formula, space group, case, theory, remark, result, experiment
A-type Y2O3, P-3m1, "neutral H interstitial, under +1% of biaxial strain in the (0001) plane, 30-atom cell", PBE, -, largest atomic shift in the host crystal 1.008 Å, -
CHf2N (0 1 0) surface, No. 59, t_film = 4.5 Å, LDA, -, work function 2.64 eV, -
AuCuPtRu (1 1 0) surface, No. 25, t_film = 9.0 Å, PET-OMat-S (machine-learned potential), -, E_surf 1.36 J/m², -
Cl2HfP2Zr, -, ultrathin sheet, PBEsol, -, computed E_g 1.15 eV, -
H6Na2Pt, No. 225, -, r2SCAN, -, volume per atom 10.6 Å³/atom, -
AsCl2PSn2, No. 6, "ultrathin sheet, layer number N = 1", rVV10, doubtful, conduction band minimum below the vacuum level 4.47 eV, -
CoPd, P-3m1, "(10-10) surface, 4.5 Å film", r2SCAN, doubtful: it includes the strain energy of another functional's geometry, E_surf 1.71 J/m², -
face-centered cubic Au (1 1 1) surface, -, t_film = 4.7 Å, PBE, -, work function 5.45 eV, work function 5.31 eV ((111) face)
PtSeTe, P3m1, -, MACE-MPA-0 (machine-learned potential), doubtful: it includes the strain energy of another functional's geometry, ΔE_f -0.36 eV per atom, -
CoIn2Na3O6 (0 1 0) surface, No. 12, t_film = 4.7 Å, HSE06, -, conduction band minimum below the vacuum level 2.85 eV, -
Br2Pb, No. 186, "ultrathin sheet, 3 monolayers", HSE06@PBE, -, computed E_g 3.46 eV, "bulk Br2Pb (Pnma): band gap 4.1 eV (8 K, two-photon excitation spectroscopy)"
MgRuO3, R3c, -, MACE-MPA-0 (machine-learned potential), -, volume per atom 10.6 Å³/atom, -
In5P2AsSb2, R3m, -, MACE-MPA-0+D3(BJ) (machine-learned potential), without LO-TO splitting, highest-frequency Γ mode without LO–TO splitting 321 1/cm, -
half-Heusler AuPbY (1 1 0) surface, -, t_film = 9.5 Å, PBE, -, work function 3.73 eV, -
Cd2PI, P3m1, "neutral P vacancy, 36-atom cell, from the pure elements", PBE+D3, doubtful: it includes the strain energy of another functional's geometry, E_form 0.83 eV, -
SSeZn2 (0 1 0) surface, No. 26, t_film = 13.4 Å, SevenNet-l3i5+D3(BJ) (machine-learned potential), -, E_surf 0.56 J/m², -